tetragonal SrAu2Ge2 (space group I4/mmm, #139) by DFT-PBEsol -> computed band gap 0.0 eV
tetragonal ZrNb2N3 (space group P4/nmm, #129) by DFT-PBEsol -> density of states within about 0.4 eV of the Fermi level 0.414 states/eV per atom
tetragonal RhPt2Mg3 (space group P4/mmm, #123) by MACE-MPA-0 (machine-learned potential) -> volume 16 Å³ per atom
tetragonal Pt2CoAl (space group P4/mmm, #123) by DFT-HSE06 -> formation energy -0.9 eV per atom
rhombohedral scandium aluminate (ScAlO3) (space group R32, #155) by mBJ -> electron effective mass 2.73 electron masses
trigonal PbGeSi4 (space group P3m1, #156) by DFT-r2SCAN -> lowest optical phonon at the zone centre (negative if imaginary) 29.17 cm⁻¹
Sn2GePb2 (space group R-3m) by HISS -> volume 34 Å³ per atom
rhombohedral Na2LiRhCl6 (space group R3, #146) by optB88-vdW (remark: doubtful: it includes the strain energy of another functional's geometry) -> formation energy -1.6 eV per atom
monoclinic K2CaZn2Te4 (space group C2/m, #12) by MACE-MPA-0 (machine-learned potential) -> bulk modulus 18 GPa
monoclinic ordered Ta0.25Nb0.75S2 (space group C2/m, #12) by HISS -> computed band gap 0.0 eV
tetragonal ordered Mg0.25Zn0.75O (space group P-4m2, #115) by DFT-HSE06 -> computed smallest direct gap 2.925 eV; vs experiment: Mg0.25Zn0.75O (alloy, P63mc): band gap = 3.83 eV (film, optical absorption)
monoclinic Mo2WRu3Ni6 (space group C2/m, #12) by DFT-r2SCAN -> formation energy 0.0 eV per atom
orthorhombic Li3ClI2 (space group Imm2, #44), (001) in-plane biaxial strain of +1.5% by DFT-r2SCAN -> volume 28 Å³ per atom
tetragonal CaPd2P4 (space group I4/mmm, #139) by PET-OMat-S (machine-learned potential) -> bulk modulus 96 GPa
trigonal In5AlP4Sb2 (space group P3m1, #156), -1.5% [1-100] uniaxial strain by GAM -> lowest optical phonon at the zone centre (negative if imaginary) 26.58 cm⁻¹
hexagonal Y2InN (space group P6_3/mmc, #194) by DFT (LDA) -> density of states within about 0.2 eV of the Fermi level 0.605 states/eV per atom
C2F4S2 (space group P21/c) by HSE06+D3(BJ) (remark: doubtful: it relaxed to a cell whose proportions differ from the given one's by over 8%) -> computed smallest direct gap 4.579 eV
TiMo4Al3 (space group I4/mmm) by DFT-r2SCAN (remark: without LO-TO splitting) -> highest zone-center phonon 379 cm⁻¹
tetragonal PdAuIn2 (space group P4/mmm, #123), at a pressure of 15 GPa by DFT-PBEsol (remark: without LO-TO splitting) -> highest zone-center phonon 185 cm⁻¹
triclinic Cu2TlAlOSe3 (space group P1, #1) by r²SCAN+D3(BJ)-ATM -> volume 20 Å³ per atom
tetragonal ordered Sc0.5In0.5N (space group P4/nmm, #129) by DFT-PBEsol -> hole mass (harmonic mean over directions) 0.479 m_e, shear modulus (Hill average) 122.5 GPa, Young's modulus (Hill average) 303.8 GPa, elastic constant C11 376.1 GPa, elastic constant C12 79.64 GPa
tetragonal Cu2InBS4 (space group I-4, #82) by DFT (LDA) -> formation energy -0.5 eV per atom
HfZr3Pt2N2 (space group P3m1) by DFT-HSE06 (remark: doubtful: it includes the strain energy of another functional's geometry) -> formation energy -1.3 eV per atom
cubic CaInF6 (space group Fm-3m, #225) by DFT (LDA) -> formation energy -2.8 eV per atom